Calculated properties

Ba8As5H (I-4, #82)
functional: r2SCAN+rVV10
calculated band gap: 1.47 eV

RbI4Br (P-1)
functional: r2SCAN+rVV10
calculated band gap: 1.72 eV

CsPtWO6 (Imma, #74)
functional: HSE06 hybrid DFT
calculated band gap: 0.08 eV

scandium orthovanadate (P2_1/c, #14)
functional: HSE06 hybrid DFT
calculated band gap: 2.20 eV
measured: ScVO4 (I41/amd): optical gap 3.49 eV (77 K, lowest band of the luminescence excitation spectrum)

Ca3NiCl8 (R-3m, #166)
functional: HSE06 hybrid DFT
calculated band gap: 4.46 eV

CsBaVO4 (Pnma)
functional: HSE06 hybrid DFT
calculated band gap: 5.65 eV

rhombohedral lanthanum oxide fluoride (R-3m, #166)
functional: HSE06 hybrid DFT
calculated band gap: 5.85 eV

BaZnSiO4 (Cm)
functional: HSE06 hybrid DFT
calculated band gap: 5.43 eV

K2CeAs2O6 (P-3m1, #164)
functional: HSE06 hybrid DFT
calculated band gap: 3.03 eV

gamma-indium sulphide (P-3m1, #164)
functional: HSE06 hybrid DFT
calculated band gap: 1.42 eV
measured: In2S3 (γ, P-3m1): optical gap 1.88 eV (300 K, As-doped, absorption)

TlCrIrO6 (P312)
functional: HSE06 hybrid DFT
calculated band gap: 0.00 eV

MgIn2Sn (P4/mmm)
functional: r2SCAN meta-GGA
calculated band gap: 0.00 eV

NaCeMnWO6 (R3m)
functional: HSE06 hybrid DFT
calculated band gap: 2.22 eV

Ca2ScTaO6 (P21/m)
functional: HSE06 hybrid DFT
calculated band gap: 5.01 eV

NbSbO4 (Pnna)
functional: HSE06 hybrid DFT
calculated band gap: 3.56 eV
measured: NbSbO4 (Pna21): band gap 3.1 eV (powder)

BiInSe (Pnma, #62)
functional: HSE06 hybrid DFT
calculated band gap: 1.03 eV